Compound & Space group & experimental value & Method & Remark & Result \\
\hline
LuMnO3 & P63cm & a = 6.035, c = 11.36 Å (hexagonal, LuMnO3 type, prepared at 1400 °C, air-quenched) & r2SCANh & - & lattice parameter along the a axis 6.013 Å; lattice constant c 11.352 Å \\
cubic BaF$_{2}$ & Fm$\bar{3}$m & bulk modulus 56.4 GPa (300 K) & SCAN & - & K$_{0}$ 62 GPa \\
matlockite-type BaClF & - & a = 4.38, c = 7.23 Å (E01 type, X-ray diffraction) & PBE0 & - & lattice parameter along the a axis 4.412 Å; lattice constant c 7.266 Å \\
CuSO4·5H2O & P-1 & volume 8.72 Å³/atom (diffraction) & r2SCAN+rVV10 & - & mean atomic volume 8.3 Å3/atom \\
LaRh intermetallic & Cmcm & formation enthalpy -113 kJ/mol (298 K, high temperature calorimetry) & RPBE & - & formation enthalpy -0.72 eV/atom \\
NaCl-type SSr & - & zone-centre TO phonon 194 cm⁻¹ (NaCl type) & r2SCAN+D3 & - & transverse optical phonon frequency at the Γ point 191 cm-1 \\
SbTeI & C2/m & formation enthalpy -55.9 kJ/mol (at 298 K, by electromotive force measurements) & optB86b-vdW & - & formation enthalpy -0.23 eV/atom \\
EuIrGe3 & I4mm & - & r2SCAN+rVV10 & - & second-order elastic constant C$_{33}$ 181 GPa; second-order elastic constant C$_{44}$ 45.2 GPa; second-order elastic constant C$_{66}$ 47.1 GPa \\
Al$_{2}$CuO$_{4}$ spinel & - & - & PBE+D3 & - & spin magnetic moment μ$_{S}$ on the copper atom 0.62 Bohr magnetons \\
CInTi$_{2}$ MAX phase & - & a = 3.13, c = 14.06 Å (MAX phase) & DFT-LDA & - & lattice parameter along the a axis 3.081 Å; lattice constant c 13.882 Å \\
lithium fluoride (LiF) & - & highest zone-centre phonon 305.2 cm⁻¹ & rev-vdW-DF2 & without LO-TO splitting & highest optical phonon frequency at Γ 297 cm-1 \\
Gd4GaSbS9 & Aea2 & a = 13.573, b = 13.896, c = 14.098 Å (293 K, diffraction, on the paper's own axes) & PBE+D3 & - & lattice parameter along the a axis 13.483 Å; length of lattice vector b 13.777 Å; lattice constant c 13.973 Å \\